Calculated properties

Within HSE06, Ba4SrCa3Te8 (space group R-3m) (remark: doubtful: it includes the strain energy of another functional's geometry) is found to have an excess enthalpy over a mechanical mixture of R-3m BaSrTe2 and R-3m BaCaTe2 of 3.626 meV atom⁻¹.
Cu6InO8 (space group Fm-3m) was studied in PBEsol, where its compression modulus equals 149 GPa.
K substituting for Ba (K_Ba) in BaLaF5 (space group C2/c) (on 1 of 6 sublattice sites) was studied in HSE06 (remark: doubtful: it includes the strain energy of another functional's geometry), where its substitution energy E_sub equals 8.15 eV.
A sheet of In2Ga4Te3Se3 (space group Cm) (1 layer) was studied in r2SCAN+D3(BJ) (remark: doubtful), where its VBM depth below vacuum equals 5.61 eV.
A (100)-oriented slab of HfVGa (roughly 9 angstroms thick, using the ordered phase's crystallographic axes, outermost gallium atoms replaced by indium) was studied in optB86b-vdW, where its calculated band gap equals 0.00 eV.
Within WC, Ba4AsP (space group P4/mmm) is found to have an electronic DOS in a window of about ±0.2 eV centered on the Fermi energy of 0.752 states/eV per atom.
MnAu2Ag6 (space group C2/m) was studied in r2SCAN+rVV10, where its E_form equals -0.07 eV per atom.
P substituting for O (P_O) in RbAgO2 (space group C2/c) (on 1 of 16 sublattice sites) was studied in MACE-MPA-0 (machine-learned potential), where its substitution energy E_sub equals 2.60 eV.
Within LDA, Co substituting for Fe (Co_Fe) (site 1 of 2) in α-FeMoO4 (on 1 of 4 sublattice sites) (remark: doubtful: it includes the strain energy of another functional's geometry) is found to have a substitution energy E_sub of 0.74 eV.
Within HSE06, Be substituting for Ge (Be_Ge) in GeS2 (space group I-42d) (on 1 of 10 sublattice sites) (remark: doubtful: it includes the strain energy of another functional's geometry) is found to have a substitution energy E_sub of 1.64 eV.
The (11-20) face of Ba2Ga3Si (space group P-6m2) (t_film = 6.5 Å) was studied in r2SCAN+SOC, where its electronic DOS in a window of about ±0.2 eV centered on the Fermi energy equals 0.674 states/eV per atom.
A neutral Be self-interstitial (Be_i) in BeV2O6 (space group C2) (calculated in a cell of 36 atoms) was studied in PBEsol, where its net magnetic moment of the simulation cell (spin only) equals 2 μ_B.
Within r2SCAN, the (10-10) face of ThNF (space group R-3m) (t_film = 3.4 Å) is found to have a calculated band gap of 1.40 eV. Measurements on bulk ThNF (R-3m) find a band gap of 3.0 eV (approximate experimental value).
Within r2SCAN, a neutral In self-interstitial (In_i) in Ag6InSb (space group P4/mmm) (calculated in a cell of 32 atoms) is found to have a largest displacement magnitude among host-lattice atoms of 0.604 Å.
Within PBEsol, Cr substituting for vanadium (Cr_V) in Mg2VO4 (space group Fd-3m) (on 1 of 4 sublattice sites) is found to have an electronic DOS in a window of about ±0.4 eV centered on the Fermi energy of 0.358 states/eV per atom, a spin polarization near EF of 99.60 %, a net magnetic moment of the simulation cell (spin only) of 5 μ_B and a maximum local spin moment of 1.727 μ_B.
Br substituting for Ge (site 1 of 2) in Ge (space group P43212) (1 in 48) was studied in r2SCAN, where its unit-cell parameter a equals 5.987 Å, its lattice parameter c equals 7.138 Å, its average nearest-neighbor distance at the 4-coordinate dopant site equals 3.035 Å and its per-atom volume change ΔV/V0 equals 1.983 %.
The (100) face of Cu2InGaSe2Te2 (space group C2) (t_film = 14.7 Å) was studied in HSE06, where its surface energy γ equals 0.58 J/m2.
Within PET-OMat-S (machine-learned potential), L12 MgPt3 is found to have a cell volume per atom of 15.5 Å3/atom. Measurements on MgPt3 (P4/mmm) find a volume of 14.00 Å³/atom (diffraction).
Within PET-OMAD-S (machine-learned potential), Cu3AgGa2Al2Te8 (space group C2) is found to have a cell volume per atom of 27.7 Å3/atom.
Within HSE06, Ag substituting for Cu (Ag_Cu) in Mg4AuCu (space group I422) (on 1 of 4 sublattice sites) is found to have an electronic DOS in a window of about ±0.4 eV centered on the Fermi energy of 0.305 states/eV per atom.
Within LDA, Sr2BiSbO6 (space group R3) (remark: doubtful) is found to have a directional harmonic mean hole mass ⟨1/mh*⟩⁻¹ of 3.956 m₀.
Within BEEF-vdW, orthorhombic MoGe2 is found to have an electronic DOS in a window of about ±0.4 eV centered on the Fermi energy of 0.161 states/eV per atom.
Within r2SCAN+rVV10, the (010) face of K5AuCl4 (space group C2/m) (t_film = 8.9 Å) is found to have a surface energy γ of 0.34 J/m2.
Within r2SCAN, the (100) face of IrB (space group P4/nmm) (t_film = 12.8 Å) is found to have a mean nearest-neighbor separation of 2.038 Å, a separation of the film's two opposite outermost atomic planes of 11.34 Å and a smallest interatomic separation of 1.947 Å.